Simulation summary

r2SCAN-L run on TaSb in P213 finished: density of electronic states g(E) within roughly 0.2 eV on either side of the Fermi level = 0.734 states/eV per atom
PBEsol run on Zn₂MgSi₂O₇ in P4̄2₁m, tetragonal finished: theoretical density = 3.757 g/cc, average nearest-neighbor distance ⟨d_NN⟩ = 1.699 Å, lattice constant a = 7.612 Å, lattice parameter c = 4.930 Å, ⟨d⟩ from the Zn site to its 8 NNs = 2.456 Å
HISS run on C₄H₆N₂S₂Si in Pmmn, orthorhombic finished: computed E_gap = 5.3 eV
CHGNet 0.3.0 (machine-learned potential) run on Ba3Mn2O3S4 in P63 finished: atomic volume = 23 Å³ per atom
PBEsol run on Ru4Cu in Immm finished: atomic volume = 13 Å³ per atom
PET-MAD-S 1.6 (machine-learned potential) run on Ta₆AgAu in Pm3̄, cubic finished: atomic volume = 18 Å³ per atom
r²SCAN run on CrRu₃ in Pm3̄m, cubic, +2.4% strain applied along the [001] axis finished: theoretical density = 11.15 g/cc, average nearest-neighbor distance ⟨d_NN⟩ = 2.626 Å, distance from ruthenium to the closest atom in its first coordination shell = 2.626 Å, longest center-to-vertex distance in the Ru coordination polyhedron = 2.669 Å, avg. transverse strain ε_T = -0.827 %
LDA run on CuGaSi₂O₆ in R3, rhombohedral, +2% biaxial strain parallel to (0001), zero out-of-plane strain finished: effective mass of electrons = 0.36 m_0
r2SCAN+D3(BJ) run on scandium oxyiodide in C2/m, monoclinic, biaxially strained by -2% in the (100) plane finished: atomic volume = 22 Å³ per atom
LDA run on TaMoN₂ in Pmm2, orthorhombic, Pmm2 ordering, 17% unlike pairs (remark: doubtful: it includes the strain energy of another functional's geometry) finished: formation enthalpy = -1.1 eV/atom
HSE06 run on CaMgAl₄ in F4̄3m, cubic finished: formation enthalpy = -0.1 eV/atom
r2SCAN+SOC run on BaCa₂Zn₁₁ in Immm, orthorhombic finished: density of electronic states g(E) within roughly 0.4 eV on either side of the Fermi level = 0.329 states/eV per atom
PBEsol run on LiAgC₂ in P6̄m2, hexagonal finished: computed direct band gap = 2.031 eV
MACE-MPA-0 (machine-learned potential) run on CsLaS₂ in P6₃/mmc, hexagonal finished: bulk modulus B_0 = 36 GPa
OFR2 run on Ca₃Au₂Zn₂Sb₄ in P3̄m1, trigonal finished: density of electronic states g(E) within roughly 0.4 eV on either side of the Fermi level = 0.122 states/eV per atom
PBEsol run on Cu₂HgSnS₃Te in Cm, monoclinic, +1.8% [001]/[010] shear strain finished: strain energy per atom = 0.564 meV/atom, shear stress τ = 0.441 GPa
HSE06+D3(BJ) run on C₁₀H₁₀F₄N₂Zn in P2₁/c, monoclinic finished: atomic volume = 10 Å³ per atom
r2SCAN+D3(BJ) run on C₁₃H₁₂N₂O₂ in P1̄, triclinic, at 3 GPa finished: frequency of the lowest Γ-point optical mode (negative values denote imaginary frequencies) = 69.55 cm-1
optB86b-vdW run on C₇H₃IN₄ in P2₁, monoclinic, at 1.5 GPa finished: computed E_gap = 2.4 eV
rigid-ion Morse (force field) run on scandia in R3̄c, rhombohedral finished: atomic volume = 12 Å³ per atom [measured: Sc2O3 (Ia-3): volume = 11.80 Å³/atom (diffraction)]
MACE-MPA-0 (machine-learned potential) run on Fe₃Ir in P6₃/mmc, hexagonal finished: atomic volume = 12 Å³ per atom
SevenNet-0+D3(BJ) (machine-learned potential) run on SO3 in P21/c, -1% uniaxial strain along [001] finished: atomic volume = 13 Å³ per atom [measured: unstrained SO3 (P21/c): volume = 13.78 Å³/atom (diffraction)]
HSE06 run on HfNi₄Hg in F4̄3m, cubic finished: atomic volume = 13 Å³ per atom
PBEsol+DMFT run on Ba₂TiTaO₆ in Fm3̄m, cubic finished: maximum long-time d-shell magnetic moment in the paramagnetic phase = 0.376 μ_B, largest instantaneous d-electron local moment = 1.308 μ_B, quasiparticle mass enhancement factor m*/m_b = 1.608
PET-OMat-S (machine-learned potential) run on BaNiPb₃ in I4mm, tetragonal, in the unit cell of BaPdPb₃ finished: G_H = 15.39 GPa, polycrystalline Young's modulus (Hill) = 40.12 GPa, c11 = 55.40 GPa, c12 = 29.99 GPa, c13 = 20.83 GPa, c33 = 53.44 GPa
TASK run on Nb₃PbC in Cmcm, orthorhombic finished: density of electronic states g(E) within roughly 0.2 eV on either side of the Fermi level = 0.514 states/eV per atom
r²SCAN run on LaZnGa in C2/m, monoclinic finished: atomic volume = 23 Å³ per atom
revTPSS run on Cd₃GeS₃Te in Amm2, orthorhombic finished: strong optical absorption onset E_onset at 10 μm⁻¹ = 2.125 eV, reflectivity at 589 nm = 32.48 %, index of refraction n for 589 nm light = 3.590, k at 589 nm = 0.448, index of refraction n for 193 nm light = 1.784, k at 193 nm = 1.997
r²SCAN run on CuScGaTe4 in P222 finished: atomic volume = 32 Å³ per atom
PBEsol run on Ru3Zn in Imm2 finished: atomic volume = 13 Å³ per atom
MACE-MPA-0 (machine-learned potential) run on Sr₄SnGeO₈ in Cmmm, orthorhombic (remark: without LO-TO splitting) finished: highest optical phonon frequency at Γ = 732 cm-1
r²SCAN run on TaV₂MoO₆ in R3, rhombohedral, biaxially strained by +0.8% in the (0001) plane (remark: doubtful) finished: density of electronic states g(E) within roughly 0.2 eV on either side of the Fermi level = 0.305 states/eV per atom, spin polarization near E_F = -46.41 %, strain energy per atom = 0.411 meV/atom